NaCO2 [#14] was studied in PBEsol, where its length of lattice vector a equals 3.460 Å, its b-axis length equals 5.264 Å, its length of lattice vector c equals 10.42 Å, its density ρ equals 2.347 g/cc, its avg. NN distance r_NN equals 1.531 Å and its interaxial angle β in the conventional cell equals 92.60 °. In experiments on it, a = 3.482, b = 5.262, c = 10.432 Å (X-ray powder diffraction, on the paper's own axes).

Within PET-OMAD-S (machine-learned potential), AlGaInAs3 [#31] is found to have a cell volume per atom of 24.5 Å³ per atom.

Within HSE06, Sn3TiS3Se5 [#6] (on the lattice of ZrSn3S3Se5) (remark: doubtful: the gap is so narrow that the bands may be crossed or inverted) is found to have a theoretical minimum direct band gap of 0.673 eV.

V3B4 [#71] (+2% biaxial strain in the (010) plane) was studied in r²SCAN, where its length of lattice vector a equals 3.029 Å, its b-axis length equals 2.997 Å, its length of lattice vector c equals 13.43 Å, its density ρ equals 5.343 g/cc, its avg. NN distance r_NN equals 1.977 Å and its smallest first-neighbour distance of boron equals 1.756 Å. When V3B4 (Immm) is measured, a = 2.982, b = 3.06, c = 13.225 Å (295 K, diffraction, on the paper's own axes). When unstrained V3B4 (D7b, Mn3B4 type, Immm) is measured, the density is 5.44 g/cm³ (X-ray density).

Cu7Mo6 [#166] (+2% biaxial strain in the (0001) plane) was studied in EAM (force field), where its cell volume per atom equals 14.3 Å³ per atom.

Zn3Cd3S5Se [#156] was studied in PET-OMat-S (machine-learned potential), where its bulk modulus B equals 57 GPa.

Within PBE, ZrGeTe4 [#36] is found to have a formation energy per atom of -0.52 eV atom⁻¹.

Within SevenNet-0 (machine-learned potential), GaSc2InN4 [P4/mmm] is found to have an elastic constant C44 of 106.2 GPa.